formula	symmetry	system	measured	theory	remark	result
Nb2S5	Pnma	-	-	GGA-PBEsol	-	CBM effective mass 0.76 m0
tetragonal intermetallic BaPtHgGa2	I-4m2, No. 119	-	-	AM05	-	volume 22.5 Å³ per atom
monoclinic Ga6AlN2As5	Cm, No. 8	-	-	TM	-	calculated E_g^dir 0.292 eV
tetragonal gold gallium chloride (AuGaCl4)	I-4, No. 82	-	-	HSE06	-	calculated E_g^dir 3.751 eV
PbRuO3	P21/m	at 6 GPa	-	HSE06+D3	doubtful	CBM effective mass 1.06 m0
trigonal strontium tantalum titanium oxide (Sr3Ta2TiO9)	P-3m1, No. 164	-	-	MACE-MPA-0 (machine-learned potential)	-	volume 13.1 Å³ per atom
monoclinic C10H8As3O6Nb	C2, No. 5	-	-	DSH	-	calculated E_g^dir 3.774 eV
C10H2F4O2Se	P-1	-	-	HSEsol	-	calculated band gap E_g 3.96 eV
cubic intermetallic W3Ir	Pm-3n, No. 223	-	-	MACE-MPA-0 (machine-learned potential)	-	enthalpy of formation -0.06 eV/atom
Ga4Al4P5As3	Pmm2	at 4 GPa	-	PBE0	-	strong-absorption edge at α = 10 × 10⁴ cm⁻¹ 4.100 eV; reflectivity at 589 nm 23.98 %; RI at 589 nm 2.919; extinction coefficient k at 589 nm 0.000; RI at 193 nm 2.478; extinction coefficient k at 193 nm 3.322
SnGeO4	Cmmm	+2.4% biaxial strain in the (100) plane	-	GW (G0W0 from HSE06)	-	calculated band gap E_g 3.21 eV
orthorhombic Zr3NiGe2Si2	Pmm2, No. 25	-	-	r²SCAN	-	volume 17.2 Å³ per atom
triclinic barium strontium silver oxide (BaSrAg2O8)	P1, No. 1	-	-	GGA-PBEsol	doubtful	CBM effective mass 1.38 m0
cubic Hf4Zr4Mo3WIr4	P-43m, No. 215	+3% biaxial strain in the (001) plane, other dimensions held	-	GGA-PBEsol	-	density of states within about 0.4 eV of the Fermi energy 0.853 states/eV per atom; E_strained − E_unstrained 42.73 meV atom⁻¹; average in-plane normal stress (+ tensile, − compressive) 12.28 GPa
rhombohedral Ga4B3P7	R3, No. 146	-	-	optB88-vdW	-	calculated E_g^dir 2.173 eV
tetragonal intermetallic TaNbRh6	P4/mmm, No. 123	-3% biaxial strain in the (001) plane	-	GGA-PBEsol	-	reflectivity at 589 nm 61.24 %; RI at 589 nm 4.628; extinction coefficient k at 589 nm 4.011; RI at 193 nm 0.904; extinction coefficient k at 193 nm 2.367
Ca2ZnO3	P-3m1	-	-	SevenNet-0+D3(BJ) (machine-learned potential)	-	elastic tensor component C44 46.39 GPa; ν (Hill average) 0.365; polycrystalline longitudinal sound velocity 6.348 km/s; isotropic aggregate V_S 2.925 km/s; elastic-constant Debye temperature T_D 425.1 K
anhydrous magnesium chloride	-	2D sheet, +1% biaxial strain in its plane	-	LDA	-	hole effective mass m_h* harmonically averaged over directions 0.891 m0; E_strained − E_unstrained 0.807 meV atom⁻¹; average in-plane stress (tensile positive) 0.512 N/m
monoclinic In3BN2Sb2	Pm, No. 6	-	-	sX-LDA	-	density of states within about 0.2 eV of the Fermi energy 0.180 states/eV per atom
UPtGa5	P4/mmm	-	band gap 0 eV (a metal, no gap)	HSE06	not the ground state	calculated band gap E_g 0.00 eV
tetragonal hafnium telluride (Hf5Te4)	I4/m, No. 87	+3% shear strain between [001] and [100]	-	PET-OMAD-S (machine-learned potential)	-	E_strained − E_unstrained 3.681 meV atom⁻¹; tangential stress 1.677 GPa
trigonal Hg5ZnSe5Te	P3, No. 143	+3% biaxial strain in the (0001) plane	-	r²SCAN	-	calculated band gap E_g 0.00 eV
Zn5Ir6Al	Immm	-	-	PET-OMat-S (machine-learned potential)	-	B_0 206 GPa
monoclinic sodium indium arsenide (NaInAs)	C2/m, No. 12	-1% biaxial strain in the (001) plane	-	BLYP	-	density of states within about 0.2 eV of the Fermi energy 0.067 states/eV per atom